Within rev-vdW-DF2, In2Al2N3Sb (P3m1) (at 0.5 GPa) is found to have an average volume per atom of 16.6 Å^3/atom. Al2Ru (I4/mcm) (at 9 GPa) was studied in PET-MAD-S 1.6 (machine-learned potential), where its average volume per atom equals 15.7 Å^3/atom. Cd4TeS3 (P-43m) (+1.6% uniaxial strain along [111]) was studied in Stillinger-Weber (force field), where its elastic strain energy equals 1.995 meV/atom and its uniaxial stress (+ tensile, − compressive) equals 1.485 GPa. Within r²SCAN+D3(BJ), ordered InSe0.25S0.75 (P1) (-0.75% biaxial strain in the (001) plane) is found to have a lattice parameter a of 6.000 Å, a b-axis lattice constant of 6.009 Å, a c of 6.137 Å, a ρ of 5.423 g/cc, a mean nearest-neighbour (NN) spacing of 2.570 Å and a shortest bond length from Se to its first coordination sphere of 2.659 Å. ordered Ga0.75Al0.25N (P3m1) was studied in PBEsol, where its lowest zone-centre optic mode frequency (negative when imaginary) equals 107.2 cm⁻¹, its mean clamped-ion dielectric constant equals 5.457, its long-wavelength refractive index n_∞ averaged over polarisation directions equals 2.336 and its optical birefringence (extraordinary minus ordinary) equals 0.035. Within r2SCAN, scandium aluminum gallium nitride (Sc2AlGa3N6) (Cm) is found to have a computed bandgap energy of 2.40 eV. Sc2GeSiO7 (Cm) (on the lattice of In2GeSiO7) was studied in LDA, where its electron band mass equals 2.16 m₀. Within PW91, rutile-type SiO2 is found to have a computed bandgap energy of 5.31 eV. In experiments on it, the optical gap is 8.75 eV (single crystal, 290 K, optical absorption threshold). titanium tantalum nitride (TiTaN2) (P-6m2) was studied in LDA, where its DOS near E_F (about ±0.2 eV) equals 0.429 states/eV per atom and its average electron speed at the Fermi level equals 3.934 10⁵ m/s. Within PBEsol, SnGe2N4 (P21/m) (-0.5% biaxial strain in the (100) plane) is found to have an average volume per atom of 13.6 Å^3/atom. Ba2TaSnO6 (P4/mmm) (+1.5% biaxial strain in the (001) plane) was studied in PBEsol (remark: doubtful: the k-mesh, or the interpolation on it, may be too coarse), where its shortest bond length from O to its first coordination sphere equals 1.988 Å and its maximum first-shell bond length around oxygen equals 2.124 Å. ordered Hf0.5Ti0.5Si (P21/m) (+0.8% biaxial strain in the (001) plane) was studied in PBEsol, where its average volume per atom equals 15.8 Å^3/atom. Al3P2As (P-3m1) (+3% biaxial strain in the (0001) plane, other dimensions held) was studied in PBEsol, where its DOS near E_F (about ±0.2 eV) equals 0.349 states/eV per atom, its elastic strain energy equals 20.46 meV/atom and its mean in-plane stress σ_∥ (positive = tensile) equals 6.143 GPa. Within LAK, ZrGePbO6 (P2) (remark: doubtful: it includes the strain energy of another functional's geometry) is found to have a formation energy per atom of -1.94 eV/atom. Co2Si (P63/mmc) was studied in PET-OMAD-S (machine-learned potential), where its average volume per atom equals 10.3 Å^3/atom. In experiments on Co2Si (Pnma), the volume is 10.89 Å³/atom (diffraction). Within PBE, B2 NiAl (Pm-3m) (+3.6% uniaxial strain along [001]) (remark: doubtful) is found to have an elastic strain energy of 5.155 meV/atom. ordered Ge0.5Si0.5O2 (P63) was studied in HSE06@PBE, where its computed bandgap energy equals 6.28 eV. Within MACE-MPA-0 (machine-learned potential), Zn6TeSe5 (R32) (remark: without LO-TO splitting) is found to have an ω_max(Γ) of 174 cm⁻¹. scandium aluminum indium oxide (Sc2Al3In3O12) (R3) was studied in PBEsol, where its average volume per atom equals 10.7 Å^3/atom. TiOsP (P-62m) (-2% biaxial strain in the (10-10) plane) was studied in rSCAN (remark: doubtful: the average over energy may be far from the value at the Fermi level itself, and can even change the other way), where its DOS near E_F (about ±0.2 eV) equals 0.656 states/eV per atom. Within rSCAN, Pt (Fm-3m) is found to have a DOS near E_F (about ±0.2 eV) of 1.769 states/eV per atom and an average electron speed at the Fermi level of 4.187 10⁵ m/s. A two-dimensional crystal of BN was studied in rev-vdW-DF2, where its ionisation energy equals 5.97 eV. tetragonal LaC2 (I4/mmm) (-0.8% uniaxial strain along [001]) was studied in PBEsol, where its lattice parameter a equals 3.892 Å, its c equals 6.477 Å, its ρ equals 5.515 g/cc, its mean nearest-neighbour (NN) spacing equals 1.726 Å, its shortest bond length from C to its first coordination sphere equals 1.294 Å and its maximum first-shell bond length around carbon equals 1.294 Å. As measured, unstrained LaC2 (CaC2 type, tetragonal, I4/mmm) has a = 3.92, c = 6.56 Å. As measured, unstrained LaC2 (tetragonal, I4/mmm) has a density of 5.29 g/cm³ (298 K). tin lead selenide (SnPb3Se4) (Cmmm) was studied in PBE, where its average volume per atom equals 29.3 Å^3/atom.